{"compound": "rhombohedral RhCo4Ni2", "space_group": "#160", "method": "PBE", "volume [Å³/atom]": 12}
{"compound": "hexagonal gallium monosulfide", "space_group": "#187", "system": "2D form, 1-layer slab", "method": "PBE+D3(BJ)", "hole mass (harmonic mean over directions) [m_e]": 3.357}
{"compound": "monoclinic Mg2CdZnO4", "space_group": "#8", "system": "neutral cadmium antisite on the zinc site (Cd_Zn) (site 2 of 2), supercell size: 32 atoms", "method": "PBE", "theoretical widest gap near the Fermi level [eV]": 1.172, "theoretical gap between filled and empty levels [eV]": 1.172}
{"compound": "orthorhombic CoCuGe2", "space_group": "#31", "system": "(100) face, 7.0 Å thick film", "method": "PBEsol", "density of states within about 0.2 eV of the Fermi level [states/eV per atom]": 0.667}
{"compound": "Bi2InSbTe6", "system": "neutral tellurium vacancy (V_Te) (next to 3 Bi, 1 In and 2 Sb) in a sheet, supercell size: 20 atoms", "method": "PBE+D3", "remark": "doubtful", "work function [eV]": 4.5}
{"compound": "LiMn2InTe4", "space_group": "I-42m", "system": "neutral In-on-Mn antisite, 32-atom cell", "method": "HSEsol", "remark": "doubtful: the step to a band edge, which was taken from another method's bands, may not hold here", "theoretical gap between filled and empty levels [eV]": 0.042}
{"compound": "trigonal PdTeSe", "space_group": "#156", "system": "(11-20) face, 9.8 Å thick film", "method": "PET-OMAD-S (machine-learned potential)", "surface energy [J/m2]": 0.8}
{"compound": "rhombohedral Ga4AlSb5", "space_group": "#160", "system": "(11-20) face, 8.7 Å thick film", "method": "PBEsol", "surface energy [J/m2]": 0.6}
{"compound": "rhombohedral ScZnAlO4", "space_group": "#160", "method": "SevenNet-0 (machine-learned potential)", "bulk modulus [GPa]": 166}
{"compound": "tetragonal LiPt6Cd", "space_group": "#123", "system": "nickel replacing cadmium (Ni_Cd), 1 out of 4", "method": "PBEsol", "substitution energy [eV]": 0.5}
{"compound": "1T-HfS2", "space_group": "P-3m1", "system": "sheet, 2 layers", "method": "optB88-vdW", "ionization energy [eV]": 6.7}
{"compound": "GeSi2", "space_group": "I-4m2", "system": "(100) surface, 5.9 Å film, hydrogen-capped", "method": "PBE", "ionization energy [eV]": 4.8}
{"compound": "tetragonal GeSi5N8", "space_group": "#82", "system": "gallium replacing silicon (Ga_Si) (site 1 of 2), 1 out of 10", "method": "PBEsol", "lattice constant a [Å]": 6.554, "lattice constant c [Å]": 6.573, "mean distance from the doped site to its 4 nearest neighbours [Å]": 1.900, "change in volume per atom [%]": 2.077}
{"compound": "tetragonal BaCo2As2", "space_group": "#139", "system": "(101) face, 11.1 Å thick film", "method": "WC", "density of states within about 0.2 eV of the Fermi level [states/eV per atom]": 0.852}
{"compound": "InPS4", "space_group": "I-4", "system": "Si substituting for P, 1 in 8", "method": "LDA", "lattice constant a [Å]": 5.485, "lattice constant c [Å]": 8.996, "mean distance from the doped site to its 4 nearest neighbours [Å]": 2.112, "change in volume per atom [%]": -0.133}
{"compound": "Janus SnSSe", "space_group": "#156", "system": "2D form, 3-layer", "method": "PBE+D3(BJ)", "theoretical band gap [eV]": 0.6, "expt.": "SnSSe (alloy, P-3m1): band gap = 1.59 eV (nanostructure, diffuse reflectance)"}
{"compound": "monoclinic cadmium pyrovanadate", "space_group": "#12", "system": "(110) face, 5.5 Å thick film", "method": "MACE-MPA-0 (machine-learned potential)", "surface energy [J/m2]": 0.3}
{"compound": "MgCdS2", "space_group": "P3m1", "system": "neutral Mg-on-Cd antisite, 36-atom cell", "method": "PBEsol+D3(BJ)", "theoretical widest gap near the Fermi level [eV]": 1.892, "theoretical gap between filled and empty levels [eV]": 1.892}
{"compound": "trigonal SrZn2AsSb", "space_group": "#156", "system": "(11-20) face, 8.7 Å thick film", "method": "r²SCAN", "theoretical smallest direct gap [eV]": 1.084}
{"compound": "Y4Bi2S3", "space_group": "P-6m2", "method": "PBEsol", "lattice constant a [Å]": 8.392, "lattice constant c [Å]": 4.017, "density [g/cm³]": 5.895, "mean distance to the nearest neighbour [Å]": 2.801, "mean distance from Bi to its 6 nearest neighbours [Å]": 3.147}
{"compound": "cubic elemental cadmium", "space_group": "#225", "system": "(111) face, 17.7 Å thick film", "method": "PW91", "density of states within about 0.2 eV of the Fermi level [states/eV per atom]": 0.329}
{"compound": "Ni3In2Sb2", "space_group": "C2/m", "system": "(001) surface, 15.4 Å film", "method": "PBE", "mean distance to the nearest neighbour [Å]": 2.588, "distance between the film's outermost nuclei [Å]": 13.59, "shortest distance between two atoms [Å]": 2.499}
{"compound": "trigonal dipalladium silicide", "space_group": "#157", "method": "r²SCAN", "density of states within about 0.4 eV of the Fermi level [states/eV per atom]": 0.188}
{"compound": "CdZrCSe", "space_group": "P3m1", "method": "PBE", "theoretical widest gap near the Fermi level [eV]": 0.933, "theoretical gap between filled and empty levels [eV]": 0.933}
{"compound": "Bi2SeS2", "space_group": "Pm", "system": "sheet, 1 layer", "method": "SevenNet-l3i5+D3(BJ) (machine-learned potential)", "cleavage energy [J/m2]": 0.3}
{"compound": "Sn3Se2S4", "space_group": "P-1", "method": "r2SCAN+D3(BJ)", "hole mass (harmonic mean over directions) [m_e]": 0.813}
{"compound": "TaMoSe4", "system": "sheet", "method": "WC", "energy of formation [eV/atom]": -0.7}
{"compound": "trigonal carborundum", "space_group": "#156", "system": "(11-20) face, 7.7 Å thick film", "method": "PBEsol", "remark": "doubtful: it includes the strain energy of another functional's geometry", "surface energy [J/m2]": 2.8, "expt.": "SiC (phase not stated): mean surface energy = 2.8 J/m² (ceramic)"}
{"compound": "rhombohedral Cs2ClBr", "space_group": "#166", "method": "PBE", "mean electron mass [m_e]": 0.40}
{"compound": "cubic cupric selenide", "space_group": "#216", "system": "(110) face, 7.6 Å thick film", "method": "PBE+D3", "density of states within about 0.2 eV of the Fermi level [states/eV per atom]": 0.846}
{"compound": "gadolinium(III) oxide", "system": "(0001)-oriented slab, roughly 12 Å in thickness, outermost O sites occupied by Se", "method": "r2SCAN+D3(BJ)-ATM", "theoretical band gap [eV]": 1.2}
{"compound": "cubic Hg4Te3Se", "space_group": "#215", "method": "PBEsol", "density [g/cm³]": 7.910, "mean distance to the nearest neighbour [Å]": 2.741, "lattice constant a [Å]": 6.426, "mean distance from Te to its 4 nearest neighbours [Å]": 2.812, "mean distance from Se to its 4 nearest neighbours [Å]": 2.698}